First-principles data

| Formula | Symmetry | Case | Theory | Remark | Result | experiment |
|---|---|---|---|---|---|---|
| K3Ag3Sb2 | R-3m | - | HSE06 | doubtful: it includes the strain energy of another functional's geometry | formation energy -0.4 eV per atom | - |
| dimanganese nitride (Mn₂N) | Pnnm | - | HSE06 | doubtful: it relaxed to a cell whose proportions differ from the given one's by over 8% | density of states within about 0.4 eV of the Fermi level 0.139 states/eV per atom; spin polarisation near the Fermi level -25.66 %; largest spin moment on one atom 4.095 μB | Mn2N (ξ-Fe2N type, Pbcn): ordered moment 1.4 μB (for Mn, 230 K, neutron diffraction) |
| PbSb2O6-type calcium metaantimonate | P3̄1m | -1.5% biaxial strain in the (0001) plane | rev-vdW-DF2 | - | volume 13 Å³ per atom | unstrained CaSb2O6 (P-31m): volume 13.27 Å³/atom (294 K, diffraction) |
| ordered Ge₀.₆₂₅Si₀.₃₇₅ | Amm2 | - | CAM-B3LYP | - | calculated band gap 3.3 eV | - |
| LuCoIrGe₂ (lutetium cobalt iridium germanide) | I4̄m2 | - | WC | - | density of states within about 0.2 eV of the Fermi level 0.444 states/eV per atom | - |
| B2 CoHf | - | on the lattice of CoIn | PBEsol | - | density of states within about 0.2 eV of the Fermi level 1.042 states/eV per atom; mean Fermi velocity 4.065 10⁵ m/s; spin polarisation near the Fermi level -12.33 %; largest spin moment on one atom 0.417 μB | - |
| CsGaSe₂ (cesium gallium selenide) | C2/c | - | r2SCAN | - | formation energy -1.2 eV per atom | - |
| beta-beryllium oxide | - | -2% uniaxial strain along [110] | PET-MAD-S 1.6 (machine-learned potential) | - | volume 7 Å³ per atom | unstrained BeO (P42/mnm): volume 6.97 Å³/atom (diffraction) |
| HfZr₄S₃Se₇ | P3m1 | +3% uniaxial strain along [11-20] | HSE06+D3(BJ) | - | calculated band gap 1.0 eV | - |
| Heusler NbCo₂Al | Fm3̄m | +4.5% shear strain between [001] and [110] | r2SCAN+rVV10 | - | net magnetic moment 0.5 μB per atom | unstrained NbCo2Al (Fm-3m): saturation moment per atom 0.338 μB (at 4.2 or 5 K) |
| SrO2 | Cmcm | -1% uniaxial strain along [100] | PBEsol | without LO-TO splitting | highest zone-center phonon frequency 899 cm⁻¹ | unstrained SrO2 (I4/mmm): highest zone-centre phonon 865 cm⁻¹ (powder, Raman) |
| Cs₂Pb₂I₄ClBr | Amm2 | - | HSE06 | - | calculated band gap 2.2 eV | - |
| TaRh2Al | I4/mmm | - | PBEsol | - | elastic constant C13 195.6 GPa; elastic constant C33 356.3 GPa; elastic constant C44 84.09 GPa; Drude plasma energy (mean over directions) 3.712 eV; Drude plasma energy (in the basal plane) 3.055 eV; Drude plasma energy (along c) 4.762 eV | - |
| Cd₂Zn₃Se₂Te₃ | R3m | - | PBEsol+U | - | volume 28 Å³ per atom | - |
| CuAu-I-type MnNi | - | - | PBEsol | doubtful: it relaxed to a cell whose proportions differ from the given one's by over 8% | volume 11 Å³ per atom | volume 11.89 Å³/atom (diffraction) |
| YAuSTe | R3̄m | - | HISS | - | calculated smallest direct gap 0.818 eV | - |